Calculated properties

At the PBE+U level, tetragonal Fe₆CdO₈ (#87) shows a formation energy of -1.3 eV per atom.
At the PBEsol level, orthorhombic TlPbCl₂Br (#51) (at 3 GPa) shows a lattice constant a of 14.22 Å, a lattice constant b of 3.823 Å, a lattice constant c of 5.677 Å, a density of 6.051 g/cm³, a mean distance to the nearest neighbour of 2.875 Å and a shortest distance from Cl to its first shell of neighbours of 2.808 Å.
According to PBE+U, Sm2SbVO7 (Imma) has a volume of 13 Å³ per atom.
According to PBEsol, hexagonal AuC₆ (#191) (remark: without LO-TO splitting) has a highest zone-center phonon frequency of 1586 cm⁻¹.
At the PBEsol level, hexagonal Ta₄NbN₅ (#187) shows an elastic constant C33 of 849.3 GPa, an elastic constant C44 of 251.3 GPa, a Poisson's ratio (Hill average) of 0.214, a longitudinal speed of sound in a polycrystal of 7.092 km/s, a transverse speed of sound in a polycrystal of 4.277 km/s and an elastic Debye temperature of 640.3 K.
At the LDA level, Mg2GeSiN4 (Pc) (remark: doubtful: it includes the strain energy of another functional's geometry) shows a formation energy of -1.2 eV per atom.
According to TPSS, cubic SnZrO₃ (#221) has a volume of 14 Å³ per atom.
At the PBE level, Ni2In-type MnNiGe (-3% biaxial strain in the (0001) plane, other dimensions held) shows a mean distance to the nearest neighbour of 2.402 Å, a shortest distance from Ge to its first shell of neighbours of 2.288 Å and a longest distance from Ge to its first shell of neighbours of 2.639 Å.
According to SevenNet-0 (machine-learned potential), tetragonal NbRu (#123) (+1% uniaxial strain along [110]) has a volume of 16 Å³ per atom. Experiment gives unstrained NbRu (P4/mmm) a volume of 15.88 Å³/atom (diffraction).
According to LDA, orthorhombic CdGa₂Pb₂ (#65) (remark: doubtful: it includes the strain energy of another functional's geometry) has a formation energy of 0.2 eV per atom.
According to EAM (force field), orthorhombic Mo₅Ag₂ (#69) (-1.5% biaxial strain in the (001) plane) has an energy relative to the unstrained cell of 8.600 meV/atom and a mean in-plane stress, positive in tension of -5.768 GPa.
At the MACE-MPA-0 (machine-learned potential) level, cubic PrOs₄P₁₂ (#204) shows a volume of 16 Å³ per atom.